Computed values

SnSiO$_{4}$ [C2, No. 5], +1% uniaxial deformation along [010] by MACE-MPA-0 (machine-learned potential) -> E$_{strain}$ 0.315 meV per atom, uniaxial stress σ (positive in tension) 0.551 GPa
GaAlAsSb [P3m1, No. 156] by optB88-vdW -> Hill shear modulus 33.31 GPa, Young's modulus E in the Hill approximation 82.81 GPa, C$_{11}$ 103.6 GPa, C$_{12}$ 34.09 GPa, C$_{13}$ 22.25 GPa, C$_{33}$ 119.1 GPa
CoNi$_{3}$Ge$_{2}$Si$_{2}$ [Pm, No. 6] by DFT (PBE) -> ΔH$_{f}$ -0.35 eV per atom
BiScTe$_{3}$, two-dimensional (2D) nanosheet by HSE03 (remark: doubtful) -> electron affinity 3.39 eV
Ag$_{2}$NiSn [F$\bar{4}$3m, No. 216], keeping the Cu$_{2}$NiSn lattice by r2SCAN meta-GGA -> DOS within ~0.2 eV of E$_{F}$ 0.306 states/eV per atom, average band velocity magnitude at E$_{F}$ 10.61 10⁵ m/s, maximum spin magnetic moment on a single atom 0.000 μB
Mo$_{2}$S$_{3}$Te, two-dimensional (2D) nanosheet by HSE06@PBE -> computed lowest direct band-gap energy E$_{dir}$ 2.032 eV
PbSrHf2O6 [P4/mmm] by DFT (PBEsol) -> ΔH$_{f}$ -3.05 eV per atom
CdZnS$_{2}$ [P$\bar{4}$m2, No. 115], (001)-plane biaxial strain: -3% by Stillinger-Weber (force field) -> E$_{strain}$ 15.74 meV per atom, average of the two in-plane principal stresses (tension taken as positive) -3.695 GPa
Ca$_{3}$NF$_{3}$ [Pm$\bar{3}$m, No. 221] by DFT (PBE) -> conduction-band effective mass 0.48 m0
AgCoAl [I4mm, No. 107], (001)-plane biaxial strain: +4.5% by MACE-MPA-0 (machine-learned potential) -> average volume per atom 14.4 A^3/atom
rock-salt nickel(II) oxide by DFT-LDA (remark: not the ground state) -> magnetization M 0.26 Bohr magnetons per atom
NbTa$_{2}$Al$_{6}$ [C222, No. 21] by MACE-MPA-0 (machine-learned potential) -> average volume per atom 16.7 A^3/atom
Cs3ZnCl5 [I4/mcm], +3% uniaxial strain along [110] by DFT (PBEsol) -> conduction-band effective mass 0.42 m0
SnMgGe$_{2}$N$_{4}$ [Cm, No. 8], (001)-plane biaxial strain: -2.4% by DFT (PBEsol) -> cell length a 8.715 Å, b 5.442 Å, c lattice constant 5.137 Å, D$_{calc}$ 5.541 g/cc, mean NN distance 1.897 Å, min. N–1NN distance 1.811 Å
thallium indium disulfide-II, [0001]–[11$\bar{2}$0] shear strain: +6.75% by DFT (PBE) -> computed band gap 0.40 eV; vs measured: unstrained TlInS2 (layered, C2/c): band gap 2.28 eV (fundamental absorption edge)
ZrTe2 [P-3m1], -0.75% biaxial strain in the (0001) plane by r2SCAN meta-GGA -> DOS within ~0.2 eV of E$_{F}$ 0.288 states/eV per atom, average band velocity magnitude at E$_{F}$ 5.364 10⁵ m/s